First-principles data

* monoclinic N4 Sc5 Zr1 (space group C2/m): r2SCAN+rVV10 area-weighted mean surface energy from the Wulff construction 1.53 J/m2, percentage of total facet area from the dominant form in the equilibrium morphology 59 %, flatness of the Wulff polyhedron 1.08, elongation of the equilibrium morphology 1.02, Wadell sphericity of the Wulff polyhedron 0.83, energy of formation of a 5 nm nanocrystal -1.570 eV atom⁻¹
* tetragonal B1 Nb1 O4 (space group I4₁/amd): DD-RSH-CAM with spin-orbit coupling computed band-gap energy 5.04 eV
* orthorhombic C2 Ga1 Hf4 (space group Cmcm): r2SCAN+rVV10 formation energy per atom -0.86 eV atom⁻¹
* triclinic Br48 Er7 Na24 Sb1 (space group P-1): r2SCAN+rVV10 formation energy per atom -1.85 eV atom⁻¹
* tetragonal Pt8 V1 (space group I4/mmm), (301) surface: r²SCAN WF 5.46 eV
* monoclinic Ba3 La4 O9 (space group Cc), pH: 7: a Pourbaix diagram (r2SCAN, with tabulated energies of ions and oxides) ΔG_pbx (pH 7, 1.23 V) 0.74 eV atom⁻¹, mole fraction of constituent elements other than O and H leached or evolved as gas at 1.23 V, pH 7 100 %, volume of O-bearing solid corrosion products normalized to the volume of material consumed (pH 7, 1.23 V) 0.0
* Mo4N3 (space group P63/mmc), (10-10) surface: r²SCAN WF 4.92 eV
* monoclinic Bi2 O13 P4 (space group C2/c): the study of doping limits (r2SCAN, against HSE06's band edges) n-type doping limit (E_CBM − E_F) 1.43 eV